Compound & Symmetry & Case & Functional & Remark & Result & observed \\
\hline
Pt9RuMg2 & P4/mmm & gold substitutional on platinum (AuPt) (site 3 of 4), substituted fraction x = 1/18 & optB86b-vdW & - & mean density of states in a window of roughly ±0.4 eV centred on EF 0.963 states/eV per atom & - \\
BaS & R-3m & neutral native sulfur interstitial (S_i), biaxially strained by +0.8% in the (111) plane, cell of 32 atoms & GGA-PBEsol & - & maximum change in position of a host atom 0.502 Å & - \\
Y2CuSe & Cmcm & (100) surface, 15.4 Å film & DFT-LDA & - & workfunction 3.16 eV & - \\
Al3CuAg4 & P2/m & neutral aluminum vacancy (VAl) (next to 8 Ag and 4 Al), cell size N_atoms = 32 & DFT-LDA & - & mean density of states in a window of roughly ±0.4 eV centred on EF 0.278 states/eV per atom & - \\
ordered Sr0.5Ca1.5Si & Pmc21 & - & GGA-PBEsol & - & E_form -0.47 eV per atom & - \\
In2GaP3 & P21 & Cd substituting for In (site 2 of 2), 1 in 8 & r²SCAN & - & energy of substitution 1.15 eV & - \\
beta-MoSi2 & P6222 & Pb substituting for Si, 1 in 18 & PET-OMat-S (machine-learned potential) & - & energy of substitution 3.67 eV & - \\
Al2Ga5PAs6 & I-4m2 & tin substitutional on arsenic (SnAs) (site 2 of 3), substituted fraction x = 1/12 & SOGGA & doubtful: it includes the strain energy of another functional's geometry & energy of substitution 1.39 eV & - \\
Ti2PtAl3 & Cmmm & - & HSE & - & calculated band gap 0.00 eV & - \\
V2Fe2PtNi3 & I4mm & - & GGA-PBEsol & - & average volume per atom 11.7 Å³/atom & - \\
ordered ZnSe0.5Te0.5 & Cm & (010)-oriented surface, d_slab = 6.2 Å & r²SCAN & - & E_vac − E_CBM 3.53 eV & - \\
RhSm & Pm-3m & - & PET-OMat-S (machine-learned potential) & - & average volume per atom 21.5 Å³/atom & volume 20.78 Å³/atom (diffraction) \\
Y6GaTe5 & C2/m & (010) surface, 19.2 Å film & DFT-LDA & doubtful: it includes the strain energy of another functional's geometry & surface energy σ 0.84 J/m² & - \\
Hf2O & Pnnm & - & GGA-PBEsol & - & mean density of states in a window of roughly ±0.4 eV centred on EF 0.371 states/eV per atom & - \\
VTi2ZrS8 & P-1 & neutral sulfur vacancy (Vac_S) (site 3 of 4), vs. pure elements, 36 atoms/cell & r2SCAN+D3(BJ)-ATM & doubtful: it includes the strain energy of another functional's geometry & E_form 1.72 eV & - \\
MgLi2GeTe4 & I-4 & iodine substitutional on tellurium (ITe), substituted fraction x = 1/16 & HSE & - & energy of substitution 0.06 eV & - \\